Task: estimate the HSE06 result for hexagonal InGaO₃.
Answer: atomic volume 11.5 A^3/atom
Experiment gives InGaO3 (P63/mmc) a volume of 11.42 Å³/atom (diffraction).

Q: What does r2SCAN give for IrRh₂S₈ (space group P1̄)?
A: The D_calc is 5.917 g/cm³, the average nearest-neighbour interatomic distance is 2.185 Å, the lattice parameter along the a axis is 5.676 Å, the b lattice parameter is 5.688 Å, the lattice parameter c is 5.690 Å and the Ir–neighbour distance averaged over the 6 closest atoms is 2.383 Å.

Task: estimate the r2SCAN result for Rb2MgHF3 (space group Immm).
Answer: atomic volume 16.3 A^3/atom

Task: estimate the HSE06 result for the (010) surface plane of SrHOBr (space group C2/m) (d_slab = 10.6 Å).
Answer: slab thickness between the outermost nuclei 9.221 Å and separation of the closest pair of atoms 0.956 Å